First-principles data

NbSiC2 in #156, (0001) in-plane biaxial strain of +0.8% / PBE / strain normal to the (0001) plane: -0.506 %
Bi2Te3, free-standing 2D crystal, -1% in-plane biaxial strain / PET-OMat-S+D3(BJ) (machine-learned potential) / energy relative to the unstrained cell: 1.236 meV/atom / mean in-plane stress, positive in tension: -0.613 N/m
Sr3MgNb2O9 in #164, +0.5% strain applied along the [11-20] axis / RPBE / mean electron mass: 0.70 m_e
ordered Cd0.5Zn0.5Cl2, free-standing 2D crystal / PET-OMat-S (machine-learned potential) / energy of formation: -1.26 eV/atom
tetragonal Ruddlesden-Popper Sr3Hf2O7, at a pressure of 4.5 GPa / PET-OMat-S (machine-learned potential) / volume: 14.5 Å³/atom
cubic Ag2O in Pn-3m / PBE+SOC (remark: without LO-TO splitting) / top optical phonon: 522 cm-1; vs experiment: highest zone-centre phonon = 540 cm⁻¹ (powder, 300 K, far-infrared absorption)
BaSrAs in #139 / SevenNet-l3i5 (machine-learned potential) / shear modulus (Hill average): 11.42 GPa / Young's modulus (Hill average): 29.37 GPa / elastic constant C11: 36.57 GPa / elastic constant C12: 6.32 GPa / elastic constant C13: 16.42 GPa / elastic constant C33: 71.58 GPa
Cu2NiAl in #216, same cell size and shape as Cu2NiSn / PBEsol / net moment: 0.00 μB/atom
InScNP in #156 / LDA / elastic constant C13: 63.52 GPa / elastic constant C33: 144.7 GPa / elastic constant C44: 21.43 GPa
α-YAl3, (0001) in-plane biaxial strain of -3.6% / PBEsol (remark: doubtful) / density of states within about 0.2 eV of the Fermi level: 0.457 states/eV per atom / energy relative to the unstrained cell: 22.19 meV/atom
Al3As2Sb in Imm2, +2.4% uniaxial strain along [100] / r2SCAN+rVV10 / calculated band gap: 1.35 eV
Sc3AlO6 in #146 / SevenNet-l3i5 (machine-learned potential) / bulk modulus: 178 GPa
rhombohedral NaNbO3 in #161, under biaxial strain of +2.4% in the (0001) plane, other dimensions fixed / PBEsol / calculated band gap: 2.65 eV; vs experiment: unstrained NaNbO3 (perovskite, Pbcm): band gap = 3.3 eV
Al3Ti2 in R-3m / LDA (remark: doubtful) / density of states within about 0.2 eV of the Fermi level: 0.757 states/eV per atom
LuYO3 in #156 / LDA / bulk modulus: 173 GPa
monoclinic NiWO4 / r2SCAN / mean electron mass: 1.02 m_e